Calculated properties

trigonal ordered Mg$_{0.5}$Cd$_{0.5}$S in P3m1 by PET-OMAD-S (machine-learned potential) -> volume 23.7 Å³/atom
tetragonal TiInN$_2$ in P4/mmm by PBEsol -> transverse speed of sound in a polycrystal 3.894 km/s, elastic Debye temperature 579.2 K
tetragonal PbTiO3 in P4mm, -1% biaxial strain in the (001) plane by LAK -> energy relative to the unstrained cell 0.800 meV/atom, mean in-plane stress, positive in tension -1.218 GPa
ZnSiN2 in R3m, -3% biaxial strain in the (0001) plane by HSE06@PBE -> theoretical band gap 2.24 eV
monoclinic LaYCu$_2$O$_4$ in P2/m by r²SCAN -> volume 16.7 Å³/atom
hexagonal SiC (carborundum) in P$\bar{6}$m2 by PET-OMAD-S (machine-learned potential) (remark: without LO-TO splitting) -> highest zone-center phonon 916 cm-1 [measured: SiC (3C (zinc blende), F-43m): highest zone-centre phonon 797.5 cm⁻¹ (292 K, FTIR reflectance)]
tetragonal Al$_3$Ag in P4/mmm by MACE-MPA-0 (machine-learned potential) -> bulk modulus 88 GPa
A15 niobium-three-tin in Pm$\bar{3}$n by PBEsol -> formation energy -0.22 eV/atom [measured: NbSn0.3333 (alloy, Pm-3n): formation enthalpy -21.59 kJ/mol, or -0.1678 eV/atom (298 K, Knudsen effusion mass spectrometry at high temperature)]
CdGeN2 in R-3m, on the lattice of ZnGeN2 by PBE+D3(BJ) (remark: doubtful) -> electron effective mass 0.61 m_e
tetragonal LiBGeO$_4$ in I$\bar{4}$ by PET-OMat-S (machine-learned potential) (remark: without LO-TO splitting) -> highest zone-center phonon 893 cm-1
cubic Cu$_2$O (red copper oxide) in Pn$\bar{3}$m, 8 GPa by PBEsol -> lowest optical phonon at the zone centre (negative if imaginary) 55.35 cm⁻¹
rhombohedral MoSeTe in R3m by PBE+D3(BJ) -> volume 21.9 Å³/atom
SrPbTe2 in P4/mmm by WC (remark: doubtful: it includes the strain energy of another functional's geometry) -> energy of mixing from SrTe and PbTe in the Fm-3m structure 15.49 meV/atom
diamond-cubic germanium, +1.5% (001) biaxial strain by PBEsol -> volume 23.2 Å³/atom [measured: unstrained Ge (Fd-3m): volume 22.64 Å³/atom (298 K, diffraction)]
pyrite-type ruthenium diselenide by GW (G0W0@PBE) (remark: doubtful: the gap is so narrow that the bands may be crossed or inverted) -> theoretical band gap 0.03 eV [measured: band gap 0.9 eV]
rhombohedral Li$_5$Zr$_2$ in R$\bar{3}$m by PET-OMat-S (machine-learned potential) -> volume 19.3 Å³/atom